Simulation summary

α-tin by r²SCAN -> average volume per atom 35 Å^3/atom; vs experiment: volume 34.19 Å³/atom (diffraction)
SnPbGe₃Si₃ [Pm], ε_biax = +2% in the (001) plane, all other strains zero by r2SCAN+SOC -> electronic density of states near the Fermi level (within about 0.2 eV) 0.043 states/eV per atom
Pt2NiRu5 [I4/mmm] by r2SCAN+rVV10 -> formation energy 0.1 eV/atom
Rb₄SeS₅ [Cm] by PET-MAD-S 1.6 (machine-learned potential) (remark: without LO-TO splitting) -> maximum zone-center phonon frequency (no LO-TO splitting) 450 cm-1
CdZn₃O₄ [P-4m2] by vdW-DF2 -> formation energy -1.6 eV/atom
ScCuSi [Cmcm] by GGA-PBEsol -> electronic density of states near the Fermi level (within about 0.4 eV) 0.492 states/eV per atom, highest phonon frequency at q = 0 for the cell used in the calculation 375.4 cm-1
Fe₂Co₃Ni [P4mm] by PBEsol+DMFT -> largest screened d-shell local moment in the paramagnetic phase 1.997 Bohr magnetons, largest instantaneous d-shell magnetic moment 2.491 Bohr magnetons
Y₆BiO₁₂ [R-3], -2.4% axial strain along [0001] at fixed cross-section by MACE-MPA-0 (machine-learned potential) -> E_strained − E_unstrained 6.258 meV/atom, tension-positive uniaxial stress -5.940 GPa
CdAlSbSe [R3m], -2.4% biaxial strain parallel to (0001) by GGA-PBEsol -> calculated bandgap 0.3 eV
YRh [P63/mmc] by r²SCAN -> formation energy -0.8 eV/atom; vs experiment: YRh (Pm-3m): formation enthalpy -152 kJ/mol, or -0.789 eV/atom (298 K, high temperature calorimetry)
Mg₂Mn₃O₈ [P6₃mc] by PBEsol+SOC -> maximum local spin moment 2.743 Bohr magnetons, max. abs. orbital moment on a single atom 0.020 Bohr magnetons
Zr4S7Te [R3m] by r²SCAN -> formation energy -1.7 eV/atom